Simulation summary

crystal & symmetry & system & theory & volume [Å³/atom] & experimental value \\
\hline
orthorhombic MgHgZn2Te4 & Amm2, #38 & -2% biaxial strain in the (010) plane & CHGNet 0.3.0+D3(BJ) (machine-learned potential) & 30.7 & - \\
monoclinic TaNb3As4Se4 & C2, #5 & at 10 GPa & r2SCAN & 17.7 & - \\
rhombohedral SrCrF6 & R-3m, #166 & - & MACE-MPA-0 (machine-learned potential) & 13.7 & volume 12.52 Å³/atom (diffraction) \\
monoclinic Mg3SnSi2O8 & C2/m, #12 & - & SevenNet-0 (machine-learned potential) & 12.6 & - \\
monoclinic BiSe2 & C2/m, #12 & +1.5% biaxial strain in the (001) plane & r2SCAN+D3(BJ) & 28.4 & - \\
orthorhombic TaPb2 & Fddd, #70 & +3% uniaxial strain along [010] & PET-OMat-S (machine-learned potential) & 25.0 & - \\
D019 Fe3Ge & P63/mmc & +1.2% uniaxial strain along [0001] & PET-OMat-S (machine-learned potential) & 12.0 & unstrained Fe3Ge (P63/mmc): volume 12.21 Å³/atom (diffraction) \\
tetragonal Gd2CoAl4Si2 & I4/mmm, #139 & - & PET-OMat-S (machine-learned potential) & 18.3 & - \\
Cs2SnCl2At2 & I4/mmm & at 1 GPa & SCAN & 41.1 & - \\
tetragonal MnRh2Al & P4/mmm, #123 & - & PET-OMat-S (machine-learned potential) & 13.7 & - \\
trigonal Cs6OSe2 & P-3m1, #164 & at 1.5 GPa & HSE06 & 36.3 & - \\
monoclinic HfNbCoGe2 & C2/m, #12 & +2% biaxial strain in the (001) plane & PBEsol & 15.7 & - \\